Computed values

crystal & symmetry & case & method & net magnetization [μB/atom] & experiment \\
\hline
MnZnCd$_2$In$_3$ & C2/m & - & hybrid DFT (HSE06) & 0.61 & - \\
MnPt$_9$Au$_2$ & P4/mmm & - & r2SCAN+SOC & 0.40 & - \\
Ti4Ir2Co4NiPtAl4 & I-42m & +2% uniaxial strain along [001], other dimensions held & DFT-PBEsol & 0.20 & - \\
C8H28F6N2O4V2 & P-1 & at 0.5 GPa & DFT (LDA) & 0.04 & - \\
Cs$_2$NiF$_4$ & I4/mmm & - & PBEsol+SOC & 0.00 & - \\
Fe$_3$In$_4$ & C2/m & - & DFT (r2SCAN) & 0.00 & - \\
Fe$_5$Ge & Cmmm & - & WC & 1.84 & - \\
RhNi$_4$ & I4/mmm & -2% isotropic strain within the (001) plane & LDA+SOC & 0.58 & - \\
UCuAs$_2$ & P4/nmm & - & SCAN+rVV10 & 0.60 & saturation moment per atom = 0.3175 μB (single crystal, magnetisation) \\
Nb$_2$CrFe$_3$ & P6$_3$/mmc & -1.2% strain applied along the [0001] axis & DFT-PBEsol & 0.26 & - \\
CrMn$_2$I$_6$ & C2/m & - & hybrid DFT (HSE06) & 1.56 & - \\
VPt$_2$S$_6$ & P$\bar{3}$m1 & - & TM & 0.12 & - \\